cubic tungsten(VI) oxide by PET-OMAD-S (machine-learned potential) => average volume per atom 14 Å³ per atom [expt.: WO3 (P21/c): volume 13.22 Å³/atom (diffraction)]
RuPtCuAl3 in Cmmm by DFT (PBEsol) => average volume per atom 13 Å³ per atom
orthorhombic SnZnAsP in I2₁2₁2₁, +2.4% uniaxial strain along [100] by PET-MAD-S 1.6+D3(BJ) (machine-learned potential) => average volume per atom 24 Å³ per atom
TaFeCo4 in F-43m by DFT (r2SCAN) (remark: doubtful) => average volume per atom 12 Å³ per atom
Y3Ru2In in P4/mmm, -1% uniaxial strain along [100] by hybrid DFT (HSE06) => average volume per atom 22 Å³ per atom
monoclinic Sn₃Ge₅S₈ in Cm by DFT (PBEsol) => average volume per atom 21 Å³ per atom
monoclinic Li₃Pt₇ in C2/m by DFT (PBEsol) => average volume per atom 14 Å³ per atom
AuAg8 in I4/mmm, +1.5% biaxial strain in the (001) plane by DFT (r2SCAN) => average volume per atom 17 Å³ per atom
Mg2CuAlSe4 in I-4, at 6 GPa by DFT (r2SCAN) => average volume per atom 22 Å³ per atom
Al2SSe2 in I41md, -1.2% uniaxial strain along [110] by SevenNet-0 (machine-learned potential) => average volume per atom 28 Å³ per atom
Sr2MgH6 in P-3m1 by DFT (LDA) => average volume per atom 11 Å³ per atom
HfNb2P in Cmcm by DFT (PBEsol) => average volume per atom 17 Å³ per atom
orthorhombic SnBrI in Pnma by rVV10 => average volume per atom 35 Å³ per atom
SnReS4 in Pmma by PET-OMat-S (machine-learned potential) (remark: doubtful: the cells may differ in a second way, such as a distortion that only some of them made, so their differences needn't come from the stated change) => average volume per atom 21 Å³ per atom
tetragonal TaBe₁₂ in I4/mmm by DFT (r2SCAN) => average volume per atom 9 Å³ per atom
ZrTiN2 in C2/m, -4.5% uniaxial strain along [100] by PET-OMat-S (machine-learned potential) => average volume per atom 11 Å³ per atom